formula & symmetry & system & functional & remark & result & measured \\
\hline
tetragonal Ag2CeP2 & P4/nmm, No. 129 & - & revPBE & - & magnetic moment per atom 0.17 μB/atom & - \\
B2 RuAl & Pm$\bar{3}$m & at 2.5 GPa & GGA-PBE & - & unit-cell edge length a 2.991 Å; mass per unit volume 7.944 g/cm3; average nearest-neighbor distance 2.591 Å; shortest center-to-vertex distance in the Al coordination polyhedron 2.591 Å; first-shell Al bond distance (max.) 2.591 Å; (V − V$_0$)/V$_0$ -1.186 % & RuAl (Pm-3m) at ambient pressure: a = 2.992 Å (quoted from Fleischer et al.); RuAl (CsCl type (B2), Pm-3m) at ambient pressure: density 7.87 g/cm³ (theoretical density) \\
Bi$_2$Sb$_2$P$_3$Cl$_3$ & Cm & - & PET-OMAD-S (machine-learned potential) & without LO-TO splitting & highest-frequency Γ mode without LO–TO splitting 427 cm⁻¹ & - \\
Ni & Fm-3m & - & PW91 & - & mean density of states in a window of roughly ±0.2 eV centred on E$_F$ 1.678 states/eV per atom; average v$_F$ 2.813 10⁵ m/s; spin polarisation near the Fermi level -79.33 %; maximum atom-resolved spin moment 0.676 μ_B & ordered moment 0.6 μB (for Ni, reduced to saturation at 0 K) \\
In$_3$AlP$_2$As$_2$ & Pmm2 & -1.5% biaxial strain in the (001) plane & PET-OMat-S (machine-learned potential) & - & elastic strain energy 3.218 meV/atom; mean in-plane stress (negative in compression) -1.318 GPa & - \\
Mo2Ti2Si3Ge & Pm & - & PET-OMat-S (machine-learned potential) & without LO-TO splitting & highest-frequency Γ mode without LO–TO splitting 414 cm⁻¹ & - \\
TiSiC$_2$ & P6$_3$mc & - & GGA-PBEsol & - & conduction-band effective mass 0.65 m_e & - \\
InGaSSe & P3m1 & -3% biaxial strain in the (0001) plane & GLLB-SC & - & directionally averaged hole effective mass (harmonic mean) 0.478 m_e & - \\
TiFe3O6 & R3 & +2% biaxial strain in the (0001) plane & GGA-PBE & - & mean density of states in a window of roughly ±0.2 eV centred on E$_F$ 0.621 states/eV per atom; spin polarisation near the Fermi level -48.55 %; maximum atom-resolved spin moment 3.651 μ_B; elastic strain energy 7.155 meV/atom; mean in-plane stress (negative in compression) 6.014 GPa & - \\
orthorhombic SrSnO$_3$ & Pnma & at 2.5 GPa & GGA-PBEsol & - & computed E$_{gap}$ 2.11 eV & SrSnO3 (orthorhombic perovskite, Pnma) at ambient pressure: band gap 4.27 eV (indirect) \\
K$_2$TaNbO$_6$ & Fm$\bar{3}$m & - & GGA-PBE & - & mean atomic volume 13.1 Å3/atom & - \\
Mg2Cu & Fddd & - & DFT-LDA & - & mean density of states in a window of roughly ±0.4 eV centred on E$_F$ 0.307 states/eV per atom & - \\